Computed values

We ran SevenNet-l3i5 (machine-learned potential) on Cr3Pt (space group P63/mmc) and found that its ΔEf is -0.08 eV per atom.
When HfSi3O8 (space group Fmm2) is calculated with DFT (LDA), the calculated energy gap is 4.75 eV.
We ran DFT-PBEsol on Ba2OsInO6 (space group Fm-3m) (remark: not the ground state) and found that its bulk modulus B0 is 159 GPa.
When Cd7ZnS4Te4 (space group R3m) is calculated with Stillinger-Weber (force field), the lowest zone-center optical phonon frequency (negative if imaginary) is 23.93 cm^-1.
We ran DFT-PBEsol on VWGe2Si2 (space group P4/mmm) ((001)-plane biaxial strain: -2%) and found that its V/N is 13.3 Å³/atom.
When Ge3C (space group P-4m2) ((110)-plane biaxial strain: -2.4%) is calculated with DFT-PBEsol, the mean density of states in a window of roughly ±0.2 eV centred on EF is 0.061 states/eV per atom and the average in-plane stress (tensile positive) is -5.061 GPa.
When KLaO2 (space group R-3m) is calculated with DFT (LDA), the V/N is 17.6 Å³/atom. As measured, it has a volume of 18.49 Å³/atom (diffraction).
We ran GLLB-SC on a 2D sheet of Sr3SO6 and found that its conduction-band effective mass is 0.63 m_0.
When SiGe (space group Pmma) is calculated with DFT-PBE, the lowest zone-center optical phonon frequency (negative if imaginary) is 98.47 cm^-1.
When GaAlSeS (space group P3m1) is calculated with optB88-vdW, the hole eff. mass (directional harmonic avg.) is 0.400 m_0.
When YSc2GaN4 (space group C2/m) (uniaxial strain ε = -2.4% along [001]) is calculated with DFT-PBEsol, the V/N is 11.6 Å³/atom.
We ran PET-MAD-S 1.6 (machine-learned potential) on orthorhombic PbF2 (remark: doubtful: it includes the strain energy of another functional's geometry) and found that its ΔEf is -2.59 eV per atom. Experiment gives it a formation enthalpy of -679 kJ/mol (orthorhombic).
We ran PET-OMat-S (machine-learned potential) on MnCr2CoB2 (space group Cm) and found that its Voigt–Reuss–Hill shear modulus is 147.0 GPa, its polycrystalline Young's modulus (Hill) is 369.1 GPa, its Poisson's ratio νH in the Hill approximation is 0.256, its longitudinal sound velocity vl (polycrystalline) is 7.800 km s⁻¹, its transverse wave speed cT in a polycrystalline solid is 4.470 km s⁻¹ and its ΘD (elastic) is 710.5 K.
When PdCo3Si8 (space group R-3m) (under an applied pressure of 7.5 GPa) is calculated with SevenNet-0 (machine-learned potential), the V/N is 13.1 Å³/atom.
When YSc2InN4 (space group R3m) is calculated with DFT (r2SCAN), the lowest zone-center optical phonon frequency (negative if imaginary) is 101.5 cm^-1, the mean clamped-ion dielectric constant is 8.563 and the mean long-wavelength refractive index is 2.926.
When a 2D sheet of Mo2SSe3 (uniaxial strain of -3% parallel to the shortest primitive vector) is calculated with LAK, the calculated Eg (direct) is 1.765 eV.
We ran DFT-PBEsol on RuCo2 (space group I4/mcm) and found that its mean density of states in a window of roughly ±0.2 eV centred on EF is 1.264 states/eV per atom, its degree of spin polarisation around EF is -15.68 % and its maximum site-projected spin moment is 1.435 μ_B.
We ran DFT-PBEsol on Ba2CuTeO6 (space group I4/mmm) ((110)-plane biaxial strain: +2%) (remark: doubtful) and found that its mean density of states in a window of roughly ±0.2 eV centred on EF is 0.191 states/eV per atom and its degree of spin polarisation around EF is -36.72 %.
We ran DFT-PBE on high quartz (SiO2) ((11-20) in-plane biaxial strain of +3%, no out-of-plane cell relaxation) and found that its mean distance to the closest neighbouring atom is 1.655 Å, its shortest O nearest-neighbour distance is 1.651 Å and its maximum first-shell O–neighbour separation r_max is 1.658 Å.
When Rb2CaH4 (space group I4/mmm) (-3% biaxial strain in the (110) plane) is calculated with rVV10 (remark: without LO-TO splitting), the highest-frequency Γ mode without LO–TO splitting is 1225 cm^-1.
When bcc Fe (space group Im-3m) is calculated with MEAM (force field), the V/N is 11.7 Å³/atom. When it is measured, the volume is 11.64 Å³/atom (10 K, diffraction).
When MoWN2 (space group P-3m1) (uniaxial strain ε = -3.6% along [0001]) is calculated with DFT (r2SCAN), the mean density of states in a window of roughly ±0.2 eV centred on EF is 0.414 states/eV per atom and the mean Fermi speed is 7.442 10⁵ m/s.
When half-Heusler LuPtBi is calculated with revPBE, the calculated energy gap is 0.00 eV.
When Sr2ZrTiO6 (space group Fm-3m) (using the Ba2ZrTiO6 cell parameters) is calculated with MACE-MPA-0 (machine-learned potential) (remark: without LO-TO splitting), the highest-frequency Γ mode without LO–TO splitting is 745 cm^-1.
When NaLaSn2S6 (space group P4/mmm) is calculated with PET-OMat-S (machine-learned potential), the elastic stiffness c44 is 14.62 GPa, the Poisson's ratio νH in the Hill approximation is 0.358, the longitudinal sound velocity vl (polycrystalline) is 4.401 km s⁻¹, the transverse wave speed cT in a polycrystalline solid is 2.067 km s⁻¹ and the ΘD (elastic) is 236.0 K.
When rocksalt ScSb (space group Fm-3m) is calculated with PW91, the electronic DOS g(EF) is 0.172 states/eV per atom and the mean Fermi speed is 6.757 10⁵ m/s.
When Mg3ZnO4 (space group Pm-3m) (+1.2% shear strain between [001] and [110]) is calculated with HSE06@PBE, the calculated energy gap is 4.01 eV.
When Rh2S3 (space group R-3c) (under an applied pressure of 6 GPa) is calculated with DFT-PBE, the calculated Eg (direct) is 0.643 eV. As measured, Rh2S3 (orthorhombic, Pbcn) at ambient pressure has a band gap of 0.8 eV (thermal gap).
When rock-salt AgCl (space group Fm-3m) (+1.5% uniaxial strain along [110]) is calculated with rSCAN, the calculated Eg (direct) is 3.654 eV. In the lab, unstrained AgCl (Fm-3m) shows a smallest direct gap of 5.15 eV (single crystal, direct transition at zone centre).
We ran HSE06@PBE on Na4MoWO8 (space group F-43m) (uniaxial strain ∥ [110]: +2.4%, transverse dimensions constant) and found that its calculated energy gap is 6.33 eV.
When NaBaZrBiO6 (space group P4/nmm) (uniaxial strain ε = -0.5% along [110]) is calculated with MACE-MPA-0 (machine-learned potential), the V/N is 15.1 Å³/atom.
When Li2MnOF4 (space group Cmc21) is calculated with PBE+U, the unit-cell parameter a is 3.674 Å, the length of lattice vector b is 9.765 Å and the cell length c is 10.08 Å.